Calculated properties

| formula | symmetry | theory | result | expt. |
|---|---|---|---|---|
| orthorhombic Sr$_2$Rh$_5$B$_4$ | Fmmm | r2SCAN | formation energy per atom -0.64 eV atom⁻¹ | - |
| monoclinic La$_3$ONSe$_2$ | C2/m | HSE06 | formation energy per atom -2.47 eV atom⁻¹ | - |
| Si2OCl2 | C2/m | HSE06 | calculated E$_g$ (direct) 1.75 eV | - |
| SrAuSb | P-6m2 | linear response in PBEsol | electron-phonon coupling parameter λ$_{el}$-ph 0.26 | - |
| cubic Lu$_2$RuPd | Fm-3m | r2SCAN | density 12.24 g/cm^3; energy above the lowest-energy combination of other phases 43 meV per atom; cohesive energy per atom 5.51 eV atom⁻¹; density of states at the Fermi level 0.34 per eV per atom | - |
| triclinic RbInSi$_2$S$_6$ | P1 | r²SCAN+rVV10 | cell volume per atom 24.2 Å³ per atom | - |
| monoclinic SrGaAlO$_4$ | P2$_1$ | r2SCAN | density 4.19 g/cm^3 | - |
| rhombohedral ThC$_3$ | R-3m | r2SCAN | formation energy per atom -0.05 eV atom⁻¹ | - |
| rhombohedral Ba$_2$NbSbO$_6$ | R3 | PBE | magnetic moment 0.00 μB/atom | - |
| orthorhombic Nb$_2$Be$_2$Al | Fdd2 | r2SCAN | formation energy per atom -0.30 eV atom⁻¹ | - |
| KGeIF2 | P21/m | r2SCAN | formation energy per atom -2.03 eV atom⁻¹ | - |
| hexagonal ZrCuSn | P6$_3$mc | r2SCAN | r2SCAN resistivity of a square wire of width 8 nm at 300 K 29.2 micro-ohm cm | - |
| hexagonal Ca$_2$Os$_2$I | P6$_3$/mmc | r²SCAN+rVV10 | spin polarization P of the electric current (P < 0 for minority spin) 0.0 %; square root of the Fermi-surface average of v_F² 4.66 10⁵ m/s; min. plasma freq. over all directions 0.12 eV; resistivity × mean free path (ρλ) 50.7 10⁻¹⁶ Ω m²; ρ$_{0λ}$ along the optimal transport axis 33.9 10⁻¹⁶ Ω m²; largest principal plasma frequency 2.70 eV | - |
| RbTi2O2F5 | Pmm2 | r2SCAN | density 3.37 g/cm^3; energy above the lowest-energy combination of other phases 78 meV per atom; cohesive energy per atom 5.46 eV atom⁻¹ | - |
| trigonal Bi$_4$SnTe$_7$ | P-3m1 | r²SCAN+rVV10 | density 7.42 g/cm^3; energy above the lowest-energy combination of other phases 1 meV per atom; cohesive energy per atom 2.87 eV atom⁻¹ | - |
| PtGa | Pnma | isotropic Eliashberg theory in PBEsol | isotropic Eliashberg T$_c$ 0.2 K | PtGa (B20, P213): superconducting temperature = 1.74 K |
| rhombohedral Ba$_2$SbI | R-3m | r²SCAN+rVV10 | formation energy per atom -1.67 eV atom⁻¹ | - |
| NaVO3 | Cm | HSE06 | calculated E$_g$ (direct) 3.33 eV | NaVO3 (C2/c): band gap = 3.1 eV (powder, 295 K, diffuse reflectance) |
| tetragonal MgIn$_3$ | I4/mmm | r2SCAN | cell volume per atom 24.3 Å³ per atom | - |
| rhombohedral Os$_2$CuBe$_7$Si$_2$ | R3m | r2SCAN | formation energy per atom -0.24 eV atom⁻¹ | - |
| KAu5 | P6/mmm | r2SCAN | spectral width of the hyperbolic region 0.39 eV; chroma 7; CIE 1976 lightness (L*) 78; CIE a* -5; b* 4; minimum principal-axis plasma energy ħω_p,min 4.90 eV | - |
| rhombohedral MoTeO$_6$ | R-3 | r²SCAN+rVV10 | frequency of the lowest-lying optical mode 167 cm-1; maximum zone-center phonon frequency with LO-TO splitting 931 cm-1 | - |
| CsAu3S2 | P-3m1 | r²SCAN+rVV10 | density 7.84 g/cm^3; energy above the lowest-energy combination of other phases -30 meV per atom; cohesive energy per atom 3.58 eV atom⁻¹ | - |
| monoclinic NaReN$_2$ | P2$_1$/m | r2SCAN | density 9.15 g/cm^3; energy above the lowest-energy combination of other phases 233 meV per atom; cohesive energy per atom 4.81 eV atom⁻¹; density of states at the Fermi level 0.19 per eV per atom | - |